DFT results

PBEsol gives PdAuSb4 (P4/mmm) an average volume per atom of 24.6 Å³ per atom.

WC gives Mg2CdSnSe4 (Pmm2) (using the Mg2PbSnSe4 cell parameters) a density of states within about 0.2 eV of the Fermi energy of 0.079 states/eV per atom.

r2SCAN+rVV10 gives RhCu2Al4 (C2/m) an average volume per atom of 13.7 Å³ per atom.

LDA predicts that B2Al3N4P (I-4m2) (remark: doubtful) has an orientationally averaged effective hole mass (harmonic average) of 0.491 m_e.

LDA predicts that SrNb2S6 (P-31m) has a theoretical band gap of 0.94 eV.

PBEsol gives InAlAsSb (P21/m) (using the InAlPSb cell parameters) an average nearest-neighbour interatomic distance of 2.637 Å and an average distance from the As site to its 5 nearest neighbors of 2.570 Å.

PBEsol predicts that Mg2Ga (C2/m) has a formation energy from the elements of -0.08 eV atom⁻¹. As measured, Mg2Ga (P-62c) has a formation enthalpy of -0.0941 eV/atom (derived from measured fusion and liquid mixing enthalpies, fusion and mixing calorimetry).

LDA predicts that Al5As4Sb (I-4) (+0.75% uniaxial strain along [001]) has a theoretical direct gap Eg,dir of 1.585 eV.

r2SCAN+rVV10 predicts that Cr2Br7Cl (Cm) (on the lattice of Mo2Br7Cl) has an average nearest-neighbour interatomic distance of 2.435 Å and an average distance from the Cr site to its 7 nearest neighbors of 2.590 Å.

HISS predicts that YHgPb (P63mc) has a density of states within about 0.2 eV of the Fermi energy of 0.392 states/eV per atom.

r2SCAN predicts that Sr2SnS3 (C2/c) (remark: doubtful) has an orientationally averaged effective hole mass (harmonic average) of 0.562 m_e.

BEEF-vdW predicts that Sb4S3Se2Te (P3m1) has an average volume per atom of 29.2 Å³ per atom.

HSE06 predicts that low-temperature monoclinic BaBiO3 (P21/c) has a theoretical band gap of 0.68 eV.

evGW0@r2SCAN predicts that tetragonal YNbO4 (I41/a) has a theoretical band gap of 6.17 eV. Measurements on YNbO4 (C2/c) find a band gap of 4.4 eV (transmittance).

PBEsol predicts that VCo2Si (Fm-3m) has a density of states within about 0.2 eV of the Fermi energy of 1.153 states/eV per atom, an average Fermi velocity of 1.816 10⁵ m/s, a DOS spin polarization near EF of 14.64 %, a Hill-averaged shear modulus GH of 76.01 GPa, an E_Hill of 206.1 GPa and an elastic constant C11 of 277.6 GPa.

PBEsol predicts that FeCu2 (Fmmm) (under biaxial strain of +1.5% in the (001) plane) (remark: not the ground state) has a longest Cu bond length in the first coordination shell of 2.547 Å and a strain perpendicular to the (001) plane of -2.062 %.